{"compound": "trigonal Pt2SnSe6", "space_group": "P-3m1", "system": "In_Pt, dopant: In, 12.5%", "method": "rev-vdW-DF2", "D(E) averaged from about 0.4 eV below to about 0.4 eV above E_F [states/eV per atom]": 0.235}
{"compound": "hexagonal Sn6Nb6Y", "space_group": "P6/mmm", "system": "Al_Sn (site 2 of 3), dopant: Al, 16.7%", "method": "GGA-PBEsol", "D(E) averaged from about 0.4 eV below to about 0.4 eV above E_F [states/eV per atom]": 0.505}
{"compound": "monoclinic ordered Ta0.5Nb0.5Al3", "space_group": "C2/m", "system": "Hg_Al (next to 8 Al, 1 Nb and 3 Ta), 1/18 substitution", "method": "revPBE", "D(E) averaged from about 0.4 eV below to about 0.4 eV above E_F [states/eV per atom]": 0.218}
{"compound": "rhombohedral TaHfSi2", "space_group": "R-3m", "system": "neutral V_Ta, 28-atom supercell", "method": "GGA-PBEsol", "D(E) averaged from about 0.4 eV below to about 0.4 eV above E_F [states/eV per atom]": 0.511}
{"compound": "TiOsP", "space_group": "P31m", "system": "neutral Os vacancy, 27-atom cell", "method": "WC", "D(E) averaged from about 0.4 eV below to about 0.4 eV above E_F [states/eV per atom]": 0.617}
{"compound": "P", "space_group": "Cmce", "method": "r²SCAN", "D(E) averaged from about 0.4 eV below to about 0.4 eV above E_F [states/eV per atom]": 0.053}
{"compound": "orthorhombic Mo3TaS8", "space_group": "Imm2", "system": "Sb_S (site 1 of 4), dopant: Sb, 6.25%", "method": "vdW-DF2", "remark": "doubtful", "D(E) averaged from about 0.4 eV below to about 0.4 eV above E_F [states/eV per atom]": 0.416}
{"compound": "hexagonal FeInO3", "space_group": "P63/mmc", "system": "Cl_O (4-fold site), dopant: Cl, 16.7%", "method": "RPBE", "remark": "doubtful: it relaxed to a cell whose proportions differ from the given one's by over 8%", "D(E) averaged from about 0.4 eV below to about 0.4 eV above E_F [states/eV per atom]": 0.390, "spin polarization ratio near the Fermi energy [%]": -93.59, "total spin magnetic moment of the cell [μ_B]": 9.087, "largest single-site spin moment (m_max) [μ_B]": 3.911}
{"compound": "TaWMoN3", "space_group": "P3m1", "method": "revTPSS", "D(E) averaged from about 0.4 eV below to about 0.4 eV above E_F [states/eV per atom]": 0.465}
{"compound": "Ba", "space_group": "Im-3m", "expt.": "shear modulus = 4.9 GPa (bcc), Young's modulus = 13 GPa (bcc), C11 = 12.6 GPa (single crystal), C12 = 8 GPa (single crystal), C44 = 9.5 GPa (300 K, inelastic neutron scattering)", "method": "GGA-PBE", "D(E) averaged from about 0.4 eV below to about 0.4 eV above E_F [states/eV per atom]": 1.481, "G_H [GPa]": 5.58, "aggregate Young's modulus Y (VRH) [GPa]": 13.80, "c11 [GPa]": 11.70, "c12 [GPa]": 7.28, "c44 [GPa]": 10.18}
{"compound": "In4AlB3Sb4As4", "space_group": "Imm2", "method": "GGA-PBEsol", "D(E) averaged from about 0.4 eV below to about 0.4 eV above E_F [states/eV per atom]": 0.180}
{"compound": "bcc Ta", "expt.": "shear modulus = 69.2 GPa (bcc, polycrystal, 298 K), Young's modulus = 186 GPa (wire), C11 = 267 GPa (bcc), C12 = 158 GPa (bcc, single crystal), C44 = 82.5 GPa (bcc, 298 K)", "method": "optB88-vdW", "D(E) averaged from about 0.4 eV below to about 0.4 eV above E_F [states/eV per atom]": 1.320, "G_H [GPa]": 65.43, "aggregate Young's modulus Y (VRH) [GPa]": 176.6, "c11 [GPa]": 270.0, "c12 [GPa]": 158.5, "c44 [GPa]": 72.83}
{"compound": "C15 Cr2Nb", "method": "GGA-PBEsol", "remark": "doubtful: the average over energy may be far from the value at the Fermi level itself, and can even change the other way", "D(E) averaged from about 0.4 eV below to about 0.4 eV above E_F [states/eV per atom]": 1.014}
{"compound": "trigonal V2S2SeTe", "space_group": "P3m1", "system": "neutral Vac_V (next to 6 S), 36-atom supercell", "method": "r²SCAN+rVV10", "D(E) averaged from about 0.4 eV below to about 0.4 eV above E_F [states/eV per atom]": 0.312, "spin polarization ratio near the Fermi energy [%]": -23.25, "total spin magnetic moment of the cell [μ_B]": 8.775, "largest single-site spin moment (m_max) [μ_B]": 0.958}
{"compound": "In2GaTe2Se", "space_group": "P3m1", "method": "GGA-PBEsol", "D(E) averaged from about 0.4 eV below to about 0.4 eV above E_F [states/eV per atom]": 0.387}
{"compound": "rhombohedral GaBNSb", "space_group": "R3m", "system": "neutral Sb_B, 28-atom supercell", "method": "rev-vdW-DF2", "D(E) averaged from about 0.4 eV below to about 0.4 eV above E_F [states/eV per atom]": 0.197}
{"compound": "W3MoN4", "space_group": "P3m1", "system": "neutral Mo vacancy, 32-atom cell", "method": "GGA-PBE", "D(E) averaged from about 0.4 eV below to about 0.4 eV above E_F [states/eV per atom]": 0.581}
{"compound": "trigonal SnTaSe4", "space_group": "P-3m1", "system": "Al_Sn, 1/4 substitution", "method": "LDA", "D(E) averaged from about 0.4 eV below to about 0.4 eV above E_F [states/eV per atom]": 0.398}
{"compound": "trigonal ordered W0.5Mo0.5Al5", "space_group": "P312", "system": "neutral V_Al (site 5 of 5), 36-atom supercell", "method": "rSCAN", "remark": "doubtful: the average over energy may be far from the value at the Fermi level itself, and can even change the other way", "D(E) averaged from about 0.4 eV below to about 0.4 eV above E_F [states/eV per atom]": 0.250}
{"compound": "zinc-blende BiGa", "space_group": "F-43m", "system": "Ti_Ga, 1/16 substitution", "method": "GGA-PBE", "D(E) averaged from about 0.4 eV below to about 0.4 eV above E_F [states/eV per atom]": 0.225, "spin polarization ratio near the Fermi energy [%]": 33.99}
{"compound": "rhombohedral Si2CGe", "space_group": "R3m", "system": "P_Ge, dopant: P, 25%", "method": "r²SCAN", "D(E) averaged from about 0.4 eV below to about 0.4 eV above E_F [states/eV per atom]": 0.182}
{"compound": "fluorite-type CoSi2", "space_group": "Fm-3m", "method": "r²SCAN", "D(E) averaged from about 0.4 eV below to about 0.4 eV above E_F [states/eV per atom]": 0.330}
{"compound": "rhombohedral Bi2Pt2ScLu", "space_group": "R3m", "system": "Au_Pt (next to 4 Bi, 3 Lu and 1 Sc), 1/8 substitution", "method": "GGA-PBE", "remark": "doubtful", "D(E) averaged from about 0.4 eV below to about 0.4 eV above E_F [states/eV per atom]": 0.197}
{"compound": "monoclinic Ni3CoSi8", "space_group": "C2/m", "system": "neutral V_Si (site 2 of 4), 36-atom supercell", "method": "GGA-PBE", "D(E) averaged from about 0.4 eV below to about 0.4 eV above E_F [states/eV per atom]": 0.251}
{"compound": "rhombohedral Hf2CH", "space_group": "R-3m", "system": "O_C, 1/7 substitution", "method": "GGA-PBEsol", "D(E) averaged from about 0.4 eV below to about 0.4 eV above E_F [states/eV per atom]": 0.431}
{"compound": "B2 CoSi", "method": "GGA-PBEsol", "D(E) averaged from about 0.4 eV below to about 0.4 eV above E_F [states/eV per atom]": 0.701, "spin polarization ratio near the Fermi energy [%]": -32.15, "largest single-site spin moment (m_max) [μ_B]": 0.476}
{"compound": "cubic Sn4Ge3C", "space_group": "P-43m", "method": "GGA-PBE", "D(E) averaged from about 0.4 eV below to about 0.4 eV above E_F [states/eV per atom]": 0.180, "energy of mixing ΔE_mix (reference states: SnC and SnGe, both in space group F-43m) [meV atom⁻¹]": 145.8}
{"compound": "TaWMo2P4", "space_group": "Amm2", "system": "neutral Mo vacancy (site 1 of 2), 24-atom cell", "method": "GGA-PBEsol", "D(E) averaged from about 0.4 eV below to about 0.4 eV above E_F [states/eV per atom]": 0.335}
{"compound": "C49-TiSi2", "method": "PBEsol+SOC", "D(E) averaged from about 0.4 eV below to about 0.4 eV above E_F [states/eV per atom]": 0.293}
{"compound": "L12 PdAu3", "space_group": "Pm-3m", "method": "GGA-PBEsol", "D(E) averaged from about 0.4 eV below to about 0.4 eV above E_F [states/eV per atom]": 0.380}
{"compound": "α-ThSi2-type LaSi2", "system": "In_Si, 1/20 substitution", "method": "PBE+D3(BJ)", "D(E) averaged from about 0.4 eV below to about 0.4 eV above E_F [states/eV per atom]": 0.435}
{"compound": "face-centered cubic Pd", "method": "r²SCAN", "remark": "doubtful", "D(E) averaged from about 0.4 eV below to about 0.4 eV above E_F [states/eV per atom]": 1.567}